Calculated properties

Task: estimate the PBE result for HfVMoC2 (R3m).
Answer: density of states within about 0.2 eV of the Fermi level 0.308 states/eV per atom

In experiments on VAl3 (I4/mmm), the formation enthalpy is -111 kJ/mol (at 298 K, by calorimetry).
Q: What does PET-OMAD-S (machine-learned potential) give for D022 VAl3 (I4/mmm)?
A: The formation energy is -0.3 eV per atom.